Computed values

rhombohedral C5As4 (space group R3c), at 2 gigapascals by rev-vdW-DF2 -> V/N 13.4 Å^3/atom
tetragonal CrCoPd6 (space group P4/mmm) by HSE03 (remark: not the ground state; doubtful) -> V/N 14.9 Å^3/atom
tetragonal TaPd5Zn4 (space group P4/mmm) by r2SCAN-L -> V/N 14.7 Å^3/atom
Sb2Se2Te (space group R-3m), at 2 GPa by rVV10 -> V/N 28.7 Å^3/atom [expt.: Sb2Se2Te (R3m) at ambient pressure: volume = 28.79 Å³/atom (diffraction)]
triclinic C6H5BrN2 (space group P-1), at 2 gigapascals by r2SCAN+D3(BJ) -> V/N 10.5 Å^3/atom
monoclinic LaIn2BiSe4 (space group P2/m), (010)-plane biaxial strain: +2.4% by LAK -> V/N 34.2 Å^3/atom
tetragonal PbHg4S5 (space group I4/mmm), at 1 gigapascals by GAM -> V/N 24.1 Å^3/atom
tetragonal calcium carbide (CaC2) (space group I4/mmm), (001)-plane biaxial strain: +1.5% by AM05 -> V/N 16.1 Å^3/atom [expt.: unstrained CaC2 (P-1): volume = 16.32 Å³/atom (diffraction)]
monoclinic ScBiO3 (space group Cc) by GGA-PBEsol -> V/N 13.5 Å^3/atom [expt.: ScBiO3 (C2): volume = 13.73 Å³/atom (diffraction)]
CaAg2Ge2 (space group I4/mmm), +4.5% biaxial strain in the (001) plane by PET-OMAD-S (machine-learned potential) -> V/N 20.7 Å^3/atom [expt.: unstrained CaAg2Ge2 (I4/mmm): volume = 20.49 Å³/atom (diffraction)]
hexagonal ScTiPbN (space group P-6m2) by MACE-MPA-0 (machine-learned potential) -> V/N 16.5 Å^3/atom
tetragonal V4Co5Sb5 (space group I-4), (100)-plane biaxial strain: +1% by r²SCAN -> V/N 16.9 Å^3/atom